With vdW-DF-C09, we obtain for Ti4Ga2Sn5Ge in Cm (remark: doubtful: it includes the strain energy of another functional's geometry) a ΔE_f of -0.30 eV/atom.
Calculations on NbWAu8 in P4/m with DFT (PBEsol) yield a volume of 16.8 Å^3/atom.
Calculations on cesium hexafluorostannate(IV) (Cs2SnF6) in Fm-3m with TM yield an electron effective mass of 0.65 m₀.
With DFT (PBEsol), we obtain for NiRh7Pd2 in C2 (+1.6% biaxial strain parallel to (001)) a lattice parameter along the a axis of 4.690 angstrom, a b of 13.57 angstrom, a length of lattice vector c of 4.586 angstrom, a crystal density of 11.99 g/cm^3, a mean NN distance of 2.640 angstrom and a d_min(Ni–first shell) of 2.637 angstrom.
Calculations on Ta4RhFe3 in P4/mmm (strained +2.25% in shear between [100] and [001]) with DFT (PBEsol) yield a calculated band gap of 0.00 eV.
With HSE06 hybrid DFT, we obtain for Ba2MnZnO2SeS in P3m1 (AFM stacking of FM (0001) layers) a net magnetization of 0.00 μ_B/atom.
Calculations on TiNi5 in F-43m with DFT (PBEsol) yield a volume of 11.3 Å^3/atom.
With DFT (PBEsol), we obtain for LaLuV2O8 in I-4m2 (-1.6% biaxial strain parallel to (100)) an electron effective mass of 1.14 m₀.
With r2SCAN meta-GGA, we obtain for Be3ZnTe3S in Imm2 (Cm ordered phase, 42% dissimilar pairs) a directionally averaged hole effective mass (harmonic mean) of 0.317 m₀ and an energy relative to the ordered R3m structure of 5.389 meV per atom.
With r2SCAN+rVV10, we obtain for Ti5WRu4 in P4/mmm (at a pressure of 8 GPa) a calculated band gap of 0.00 eV.
With HSE06 hybrid DFT, we obtain for Sn3Ge5S8 in Cm (remark: doubtful: it includes the strain energy of another functional's geometry) a ΔE_f of -0.18 eV/atom.
In the lab, Fe (phase not stated) shows a saturation moment per atom of 2.2 μB (300 K, bulk value). Calculations on A15 Fe in Pm-3n with r2SCAN-L yield a net magnetization of 2.52 μ_B/atom.
Calculations on LuAlB2O6 in R-3 with r2SCANh yield a calculated E_g^dir of 7.556 eV.
Calculations on PbCd4Se5 in Imm2 with DFT (PBEsol) yield a calculated band gap of 1.20 eV.
With HSE06 hybrid DFT, we obtain for Sr5CaO6 in C2/m ((010)-plane biaxial strain: -3%, cell clamped out of plane) a mean NN distance of 2.454 angstrom, a d_min(O–first shell) of 2.405 angstrom and a first-shell O bond distance (max.) of 2.588 angstrom.
Experiment gives SiO2 (P42/mnm) an optical gap of 8.75 eV (single crystal, 290 K, optical absorption threshold). With HSE06 hybrid DFT, we obtain for silicon(IV) oxide (SiO2) in P2_12_12_1 a calculated E_g^dir of 7.400 eV.
Calculations on In4Hf2PbO12 in P1 with DFT (PBEsol) yield an electron effective mass of 0.27 m₀.
Calculations on BaLaPd2P2 in P-3m1 (-3.6% biaxial strain in the (0001) plane) with MS2 yield a calculated band gap of 0.00 eV.
Calculations on Si7C in Pm (at 5 GPa) with Tersoff (force field) yield a volume of 16.3 Å^3/atom.
Calculations on GeSb4Se7 in P-3m1 with BEEF-vdW yield a volume of 28.8 Å^3/atom.
Calculations on Cd4ZnSe5 in R-3m with r2SCAN meta-GGA yield a density of states within about 0.2 eV of the Fermi energy of 0.208 states/eV per atom.
Calculations on caesium manganese bromide (CsMnBr3) in P6_3/mmc (-1% biaxial strain parallel to (0001)) with PBEsol+DMFT (remark: not the ground state) yield a calculated band gap of 4.39 eV.
With HLE16, we obtain for Ba2Sc2O5 in P4/mmm (at 3 GPa) an electron effective mass of 0.91 m₀.
With HSE06 hybrid DFT, we obtain for Hg2CdTe3 in P-3m1 (on the lattice of Hg2ZnTe3) a density of states within about 0.2 eV of the Fermi energy of 0.410 states/eV per atom.
Calculations on Sc4GaC2Sb in P-6m2 with DFT-LDA yield a ΔE_f of -0.74 eV/atom.
With N12, we obtain for CdZn3S3Te in R3m a volume of 22.6 Å^3/atom.
Calculations on PtPd3P in C2/m (+2% biaxial strain in the (001) plane) with optB86b-vdW yield a volume of 15.5 Å^3/atom.
Calculations on Ca4SnTe5 in I4/mmm (at a pressure of 3 GPa) with DFT (PBEsol) yield an electron effective mass of 0.33 m₀.
With DFT (PBEsol), we obtain for Pd4InGa5 in Cm a lattice parameter along the a axis of 12.86 angstrom, a b of 4.265 angstrom, a length of lattice vector c of 7.409 angstrom, a crystal density of 8.866 g/cm^3, a mean NN distance of 2.567 angstrom and an angle between the a and c axes of the conventional cell of 124.9 degrees.
Calculations on RbMgAuTe2 in I-4m2 with DD-RSH-CAM yield a calculated E_g^dir of 2.000 eV.
With optB88-vdW+SOC, we obtain for TaW6Ru in P4/mmm a density of states within about 0.2 eV of the Fermi energy of 0.729 states/eV per atom.
With HSE06 hybrid DFT, we obtain for VPt2S6 in R-3 (spins alternating (0001) planes) (remark: doubtful: the run may have ended in a false, metastable or unconverged electronic or spin state) a net magnetization of 0.00 μ_B/atom.